Calculated properties

gallium nitride was studied in vdW-DF2, where its c33 equals 321 GPa, its c44 equals 84.8 GPa and its c66 equals 102 GPa. Experimentally, it has a C33 of 398 GPa (wurtzite, single crystal, bulk), a C44 of 101 GPa (wurtzite) and a C66 of 123 GPa (give or take 10).
Within PBE+D3, beryllium (P6_3/mmc) is found to have a c33 of 425 GPa, a c44 of 183 GPa and a c66 of 156 GPa. In the lab, it shows a C33 of 336.4 GPa (hcp, single crystal, 298 K), a C44 of 165.5 GPa (hexagonal) and a C66 of 132.8 GPa (hexagonal, single crystal, 298 K).
terbium iron garnet (Ia-3d) was studied in BEEF-vdW, where its c33 equals 233 GPa, its c44 equals 66.5 GPa and its c66 equals 66.5 GPa.
Within PBE, cyanospinel potassium tetracyanomercurate is found to have a c33 of 20.6 GPa, a c44 of 2.9 GPa and a c66 of 2.9 GPa.
Ta4AlC3 MAX phase was studied in rev-vdW-DF2, where its c33 equals 421 GPa, its c44 equals 144 GPa and its c66 equals 163 GPa.
spinel ZnGa2O4 (Fd-3m) was studied in LAK, where its c33 equals 259 GPa, its c44 equals 133 GPa and its c66 equals 133 GPa.
rutile (titanium dioxide) was studied in r2SCAN, where its c33 equals 517 GPa, its c44 equals 128 GPa and its c66 equals 237 GPa. Measurements on it find a C33 of 484 GPa (rutile, single crystal, 298 K, adiabatic), a C44 of 125 GPa (rutile, single crystal, 293 K) and a C66 of 194.8 GPa (rutile, single crystal, 298 K, adiabatic).
Within optB86b-vdW, rock-salt terbium nitride is found to have a c33 of 358 GPa, a c44 of 118 GPa and a c66 of 118 GPa.
Within r2SCAN+rVV10, neodymium hexaboride (Pm-3m) is found to have a c33 of 490 GPa, a c44 of 75.2 GPa and a c66 of 75.2 GPa. Experimentally, it has a C44 of 59 GPa (single crystal, 200 K, ultrasonic).
rutile nickel fluoride (P4_2/mnm) was studied in LDA, where its c33 equals 241 GPa, its c44 equals 41.9 GPa and its c66 equals 112 GPa. In experiments on it, the C33 is 220.8 GPa (300 K, ultrasonic pulse superposition), the C44 is 46.5 GPa (300 K, ultrasonic pulse superposition) and the C66 is 99.4 GPa (300 K, ultrasonic pulse superposition).
Within r2SCAN+U, almandine garnet Fe3Al2Si3O12 is found to have a c33 of 307 GPa, a c44 of 95.0 GPa and a c66 of 95.0 GPa. When it is measured, the C44 is 94.4 GPa (almandine garnet, single crystal, 293 K, natural garnet).
monoclinic arsenic telluride was studied in LAK, where its c33 equals 26.5 GPa, its c44 equals 14.4 GPa and its c66 equals 4.5 GPa.
spinel Sn3N4 (Fd-3m) was studied in vdW-DF-cx, where its c33 equals 258 GPa, its c44 equals 128 GPa and its c66 equals 128 GPa.
Within r2SCAN, InVO4 (Cmcm) is found to have a c33 of 155 GPa, a c44 of 48.7 GPa and a c66 of 36.5 GPa.
scandium aluminate perovskite was studied in optB86b-vdW, where its c33 equals 388 GPa, its c44 equals 119 GPa and its c66 equals 157 GPa.
Within BEEF-vdW, monoclinic copper germanium sulfide is found to have a c33 of 112 GPa, a c44 of 26.1 GPa and a c66 of 35.7 GPa.
Within BEEF-vdW, modified-fluorite ruthenium dioxide is found to have a c33 of 438 GPa, a c44 of 152 GPa and a c66 of 152 GPa. Measurements on RuO2 (Pa-3) find a C44 of 144 GPa (cubic Pa-3, Brillouin scattering).
mullite-type BiMn2O5 was studied in r2SCAN+D4, where its c33 equals 295 GPa, its c44 equals 85.4 GPa and its c66 equals 72.9 GPa.
Within SCAN, gold is found to have a c33 of 179 GPa, a c44 of 22.1 GPa and a c66 of 22.1 GPa. When it is measured, the C44 is 42 GPa (fcc, 298 K).
hcp erbium was studied in PBEsol, where its c33 equals 95.1 GPa, its c44 equals 30.0 GPa and its c66 equals 30.5 GPa. In the lab, it shows a C33 of 85.54 GPa (hexagonal, single crystal, 298 K) and a C44 of 27.53 GPa (hcp, 300 K).
Within revTPSS, yttrium nickel borocarbide (I4/mmm) is found to have a c33 of 286 GPa, a c44 of 66.3 GPa and a c66 of 144 GPa. Experimentally, it has a C33 of 256.1 GPa (77 K, ultrasonic phase method), a C44 of 64.3 GPa (77 K, ultrasonic phase method) and a C66 of 143 GPa (300 K, time of flight).
diaspore (aluminum oxyhydroxide) (Pnma) was studied in MS2, where its c33 equals 254 GPa, its c44 equals 96.0 GPa and its c66 equals 126 GPa.
Within r2SCANh, Nb4AlC3 MAX phase is found to have a c33 of 366 GPa, a c44 of 175 GPa and a c66 of 162 GPa.
gahnite (zinc aluminate) was studied in r2SCAN, where its c33 equals 306 GPa, its c44 equals 149 GPa and its c66 equals 149 GPa. When ZnAl2O4 (Fd-3m) is measured, the C44 is 139 GPa (spinel, single crystal, 298 K, Brillouin scattering).